{"formula": "SiCO4", "sg": "Cc", "xc": "LAK", "remark": "doubtful: it includes the strain energy of another functional's geometry", "formation energy [eV per atom]": -1.96}
{"formula": "skutterudite cobalt triarsenide", "sg": "Im-3, #204", "xc": "DFT-PBE", "volume [Å³ per atom]": 17.7, "experimental value": "volume = 17.26 Å³/atom (diffraction)"}
{"formula": "chalcopyrite AgInSe2", "sg": "I-42d", "xc": "DFT-r2SCAN", "volume [Å³ per atom]": 28.1, "experimental value": "volume = 27.00 Å³/atom (diffraction)"}
{"formula": "Ga6P5As", "sg": "P-4m2, #115", "case": "under uniaxial strain of +0.5% in the [100] direction", "xc": "GLLB-SC", "theoretical band gap [eV]": 2.28}
{"formula": "YBiO4", "sg": "I41/amd", "xc": "DFT-PBE", "formation energy [eV per atom]": -1.86}
{"formula": "CsCl-type ruthenium aluminide", "xc": "PET-OMat-S (machine-learned potential)", "longitudinal speed of sound in a polycrystal [km/s]": 6.417, "transverse speed of sound in a polycrystal [km/s]": 3.498, "elastic Debye temperature [K]": 487.0}
{"formula": "rock-salt cesium bromide", "sg": "Fm-3m, #225", "xc": "DFT-PBE", "mean electron effective mass [electron masses]": 0.39}
{"formula": "AlIn2P3", "sg": "I-4m2, #119", "xc": "DFT-PBEsol", "density [g/cm³]": 4.098, "mean distance to the nearest neighbour [Å]": 2.461, "lattice constant a [Å]": 4.059, "lattice constant c [Å]": 17.20, "mean distance from the P site to its 4 nearest neighbours [Å]": 2.486}